DFT results

We ran MACE-MPA-0 (machine-learned potential) on RuPtCoNi<sub>2</sub>Al<sub>3</sub> in R3m ((2,2) superlattice) and found that its volume is 12.9 Å³/atom. We ran r²SCAN on BaSrSb<sub>4</sub> in Pm ((1,1) superlattice) and found that its volume is 34.5 Å³/atom. When Ta<sub>6</sub>AgAu in P4/mmm ((2,2) superlattice) is calculated with PBEsol, the density of states within about 0.4 eV of the Fermi level is 0.882 states/eV per atom. When Nb<sub>3</sub>S in Pm-3n is calculated with PET-OMAD-S (machine-learned potential), the energy of formation is -0.24 eV/atom. We ran SCAN on Ba<sub>2</sub>RuNbO<sub>6</sub> in Fm-3m and found that its net moment is 0.00 μB/atom. We ran HSE06 on NpAl<sub>2</sub> in P6/mmm and found that its net moment is 1.50 μB/atom. Experiment gives NpAl2 (Fd-3m) a saturation moment per atom of 0.4033 μB (bulk magnetization). We ran HSE06 on AuB2 in P6/mmm (remark: doubtful: it includes the strain energy of another functional's geometry) and found that its energy of formation is 0.74 eV/atom. When Pd6SnPb in Fm-3m (1 + 1 superlattice) is calculated with LAK (remark: doubtful: it includes the strain energy of another functional's geometry), the energy of formation is -0.30 eV/atom. We ran WC on TlRbLi<sub>2</sub>TeSe in P4mm ((1,1) superlattice) (remark: doubtful: it includes the strain energy of another functional's geometry) and found that its energy of formation is -0.92 eV/atom. When paramontroseite vanadium(IV) oxide is calculated with vdW-DF-C09, the net moment is 0.33 μB/atom. When MnCu4ZnIn2 in P4/mmm is calculated with EV93, the net moment is 0.45 μB/atom. We ran HSE06 on KNaIn<sub>2</sub>As<sub>2</sub> in P2<sub>1</sub>/m ((2,2) superlattice) and found that its volume is 29.2 Å³/atom.